DFT results

When CsTe (cesium telluride) (#189) is calculated with GGA-PBE, the volumetric mass density is 3.90 g cm⁻³ and the energy of cohesion is 2.46 eV per atom. When NaLiO (sodium lithium oxide) (#62) is calculated with r²SCAN, the average volume per atom is 12.1 Å^3/atom. We ran GGA-PBE on Fe<sub>2</sub>Hf<sub>5</sub>O<sub>13</sub> (iron hafnium oxide) (#10) and found that its average volume per atom is 13.6 Å^3/atom. When CrSbO3 (Pnma) is calculated with the learned potential PET-OMATPES, at its own relaxed structure and not DFT's, the volume V after geometry optimisation with a machine-learned force field is 11.28 Å^3/atom, the formation energy from a machine learning potential at its own optimized geometries is -1.770 eV per atom and the ML-potential decomposition energy (negative if stable, all structures relaxed with the same potential) is 182 meV per atom. When ZrBr3 (C2/m) is calculated with optB86b-vdW, the exfoliation energy per unit area is 16.6 meV/Å². We ran r2SCAN+rVV10 on MnSnO<sub>4</sub> (manganese tin oxide) (#13) and found that its energy relative to competing phases is 43 meV per atom. When BaCa2F6 (I4/mmm) is calculated with r²SCAN, the E<sub>form</sub> is -4.18 eV per atom. When La2CdO2Se2 (P42/nmc) is calculated with HSE, the calculated lowest direct bandgap is 3.03 eV. Measurements on it find a band gap of 3.3 eV (tetragonal, approximate). We ran GGA-PBE on calcite-type VBO3 (R-3c) and found that its largest site-resolved magnetic moment is 1.59 μB, its spontaneous magnetization is 0.51 T, its magnitude of the spin polarization at the Fermi level is 100 % and its min(E<sub>non</sub>-FM) − E<sub>FM</sub> is 37 meV per magnetic atom. In experiments on it, the net moment is 0.362 μB/atom (from static magnetisation). When As<sub>2</sub>CoO<sub>6</sub>Ti (#163) is calculated with r2SCAN+U, the volumetric mass density is 4.09 g cm⁻³ and the energy relative to competing phases is 20 meV per atom. We ran r2SCAN+rVV10 on NaNiF4 (P21/c) and found that its volumetric mass density is 3.76 g cm⁻³, its energy relative to competing phases is 3 meV per atom and its energy of cohesion is 3.98 eV per atom. We ran r²SCAN on AsK<sub>2</sub>O<sub>6</sub>V (#26) and found that its shear modulus μ is 14.9 GPa and its Young's modulus (Y) is 39 GPa. We ran r²SCAN on BaCd<sub>2</sub>O<sub>8</sub>P<sub>2</sub> (#148) and found that its E<sub>form</sub> is -2.40 eV per atom. When BCNiZr (#129) is calculated with r²SCAN, the shear modulus μ is 121 GPa and the Young's modulus (Y) is 307 GPa. We ran r²SCAN on TiMo2Al (P42/mmc) and found that its E<sub>form</sub> is -0.26 eV per atom. We ran r²SCAN on EuWB<sub>4</sub> (europium tungsten boride) (#65) and found that its bulk modulus B<sub>0</sub> is 203 GPa. When CuCdMnSe<sub>6</sub> (copper cadmium manganese selenide) (#7) is calculated with r²SCAN, the magnetization M is 0.00 Bohr magnetons per atom. We ran r2SCAN+rVV10 on BrHY (#166) and found that its energy relative to competing phases is -53 meV per atom and its DOS at the Fermi level is 0.15 per eV per atom. When wurtzite indium phosphide (#186) is calculated with r2SCAN+rVV10, the average volume per atom is 25.5 Å^3/atom. In the lab, InP (F-43m) shows a volume of 25.27 Å³/atom (diffraction). We ran r²SCAN on RaSrSnO<sub>4</sub> (radium strontium tin oxide) (#12) and found that its volumetric mass density is 7.27 g cm⁻³, its energy relative to competing phases is 30 meV per atom and its energy of cohesion is 5.09 eV per atom. When NdOs<sub>2</sub>Si<sub>2</sub> (neodymium osmium silicide) (#139) is calculated with r²SCAN (remark: 4f moments left out), the magnetization M is 0.00 Bohr magnetons per atom. When TaO2F (P4/mmm) is calculated with r2SCAN+rVV10, the E<sub>form</sub> is -3.13 eV per atom. We ran r2SCAN+rVV10 on Bi<sub>3</sub>CaCl<sub>3</sub>O<sub>4</sub> (#107) and found that its volumetric mass density is 6.94 g cm⁻³, its energy relative to competing phases is 20 meV per atom and its energy of cohesion is 4.13 eV per atom. When Ac<sub>2</sub>NiPdO<sub>6</sub> (actinium nickel palladium oxide) (#225) is calculated with r2SCAN+U, the volumetric mass density is 9.41 g cm⁻³ and the energy relative to competing phases is 22 meV per atom.